Calculated properties

1. CdS4Te2Zn5 (No. 8): PBEsol (remark: doubtful) ε(0) 10.3
2. ordered Ga0.75Al0.25P0.5Sb0.5 (No. 35): r2SCAN50 calculated minimum vertical band gap 2.901 eV
3. FeNi4 (No. 71): PBEsol+DMFT largest local d moment surviving at long times in the paramagnet 2.386 μ_B, highest instantaneous on-site magnetic moment of the d electrons 2.674 μ_B
4. AgYZn (No. 187): optB86b-vdW formation enthalpy -0.36 eV atom⁻¹
5. Sc4SbTe4 (C2/m): PBEsol (remark: without LO-TO splitting) top zone-centre optical mode 232 cm⁻¹
6. At6F3LaY2 (No. 8): rVV10 volume 31.2 Å3/atom
7. In3AlP3As (Amm2): SCAN+rVV10 calculated bandgap energy 1.32 eV
8. Sr2Ag8ZnHg (P-6m2): PET-MAD-S 1.6 (machine-learned potential) formation enthalpy -0.19 eV atom⁻¹
9. Mg4YSc3Ir2 (Amm2), -2.25% biaxial strain in the (010) plane: PBEsol volume 20.6 Å3/atom
10. BaAs (P-6m2): Hartree-Fock calculated bandgap energy 6.08 eV
11. BrCsF2 (No. 166): G0W0+BSE electron–hole binding energy of the lowest direct excitonic state 3.432 eV, lowest bright exciton energy 5.568 eV, index of refraction at 589 nm (excitons included) 1.619
12. Br6IrLiRb2 (No. 164), fixed Cs2LiIrBr6 cell: TM calculated minimum vertical band gap 1.779 eV
13. PtRhW (No. 129): HISS stiffness matrix element C33 482.1 GPa, stiffness matrix element C44 98.10 GPa, ν_VRH 0.330, polycrystalline longitudinal elastic wave velocity vl 5.042 km s⁻¹, transverse acoustic velocity vT in polycrystalline form 2.541 km s⁻¹, Debye temperature (elastic) 346.4 K
14. La4PAsSb2 (P2/m), +1% uniaxial strain along [001], other dimensions held: r2SCAN lowest Γ-point phonon frequency excluding acoustic modes (imaginary reported as negative) 69.70 cm⁻¹
15. BeS2Zn (No. 115), (001)-plane biaxial strain: +1.5%: r2SCAN strain along the (001) plane normal -1.433 %
16. Ba3Al2MoO9 (P-3m1): HSE06 lattice parameter a 5.568 Å, unit-cell edge length c 6.847 Å, ρ 6.376 g/cc, average nearest-neighbour interatomic distance 2.074 Å, shortest O–neighbor distance in the first coordination shell 1.871 Å, maximum distance from O to its first-shell neighbors 2.133 Å
17. CoFeSb (P4/nmm): LDA magnetization M 1.19 μB/atom
18. Al4As2NSb (No. 82): HSEsol+SOC CBM effective mass 0.17 mₑ
19. Cs4H4PdPt (No. 65): PBEsol (remark: doubtful) direction-averaged optical dielectric constant 5.261, mean long-wavelength refractive index 2.294
20. ScInY2N4 (Cm): PBEsol bulk elastic modulus 175 GPa
21. HgP2Rb4 (No. 166): MACE-MPA-0 (machine-learned potential) formation enthalpy -0.34 eV atom⁻¹
22. Al2Mg2Se5 (No. 164): rev-vdW-DF2 calculated bandgap energy 1.14 eV
23. S3Se5 (No. 1): rVV10 (remark: doubtful) directional harmonic mean hole mass ⟨1/mh*⟩⁻¹ 0.857 mₑ
24. Sc2SnSe4 (Fd-3m): PBEsol volume 26.8 Å3/atom
25. Al4AsB2N4P (No. 8): PBEsol bulk elastic modulus 175 GPa
26. INaO6Ra2 (No. 225): HSE06 calculated bandgap energy 4.32 eV
27. Br6SrTh (No. 148), +2% (0001) biaxial strain, out-of-plane dimension fixed: B1WC calculated bandgap energy 5.48 eV
28. Ba3F3N (No. 221): r2SCAN (remark: doubtful: two programs disagree under PBEsol) lowest Γ-point phonon frequency excluding acoustic modes (imaginary reported as negative) -158.4 cm⁻¹
29. BaCdLi2Sb2 (No. 12): MS0 (remark: doubtful: it relaxed to a cell whose proportions differ from the given one's by over 8%) calculated bandgap energy 0.00 eV
30. GaN3Sc2 (No. 139): PBEsol lowest Γ-point phonon frequency excluding acoustic modes (imaginary reported as negative) 53.28 cm⁻¹
31. zinc orthosilicate (No. 65): rigid-ion Morse (force field) volume 10.0 Å3/atom; vs measured: Zn2SiO4 (R-3): volume = 12.46 Å³/atom (diffraction)
32. CsScCdI6 (P312): DD-r2SCANH calculated minimum vertical band gap 4.386 eV